2H-SiC, +1.5% biaxial strain in the (0001) plane, other dimensions held by GW (G₀W₀@LDA) -> calculated lowest direct bandgap 4.809 eV; vs observed: unstrained SiC (3C, F-43m): smallest direct gap 6.0 eV (298 K)
wurtzite AlSb by PET-OMAD-S (machine-learned potential) -> bulk modulus B$_{0}$ 52 GPa; vs observed: AlSb (zincblende, F-43m): bulk modulus 58.2 GPa
cubic CsCl (Pm-3m), on the lattice of CsBr by HSE06@PBE -> calculated band gap E$_{g}$ 5.76 eV; vs observed: unstrained CsCl (CsCl type, Pm-3m): band gap 8.3 eV (mostly low-temperature values)
NaH (Fm-3m) by PBE+D3(BJ) -> formation energy from the elements -0.26 eV per atom; vs observed: formation enthalpy -56 kJ/mol (298 K, calorimetry)
Cd2SnSiO6 (R3), -2.4% biaxial strain in the (10-10) plane by PET-OMat-S (machine-learned potential) -> energy difference ΔE with respect to the unstrained lattice 10.30 meV per atom, mean in-plane stress (negative in compression) -5.769 GPa
orthorhombic Sr$_{2}$ZrPbO$_{6}$ (Amm2), on the lattice of Sr2ZrTiO6 by PBEsol0 -> calculated band gap E$_{g}$ 3.57 eV
tetragonal La$_{2}$NiSiSe$_{6}$ (P4/mmm), at 5 GPa by PBE -> near-Fermi-level density of states (DOS, window half-width ≈ 0.2 eV) 0.377 states/eV per atom
orthorhombic SnSi$_{3}$ (Fmm2) by PBE -> volumetric mass density 3.339 g cm⁻³, mean NN distance 2.435 Å, unit-cell parameter a 4.052 Å, cell length b 9.712 Å, lattice parameter c 10.26 Å, mean bond length between the Sn site and its 4 nearest neighbours 2.610 Å
MgZnO2 (R3m), +1% biaxial strain in the (0001) plane by PBE -> strain component in the direction normal to (0001) -0.677 %
monoclinic Lu$_{2}$TaNbO$_{8}$ (C2) by LAK -> electron effective mass 3.07 m₀
rock-salt YSe by PBE -> bulk modulus B$_{0}$ 79 GPa; vs observed: bulk modulus 82 GPa (powder, high-pressure energy-dispersive XRD)
CsCl-type VFe by PW91 -> near-Fermi-level density of states (DOS, window half-width ≈ 0.2 eV) 1.323 states/eV per atom, Fermi velocity averaged over the Fermi surface 2.837 10⁵ m/s, spin polarization P close to the Fermi level 60.83 %, largest single-site spin moment (m$_{max}$) 0.936 μ_B; vs observed: ordered moment 0.91 μB (for Fe, ordered alloy, average Fe moment)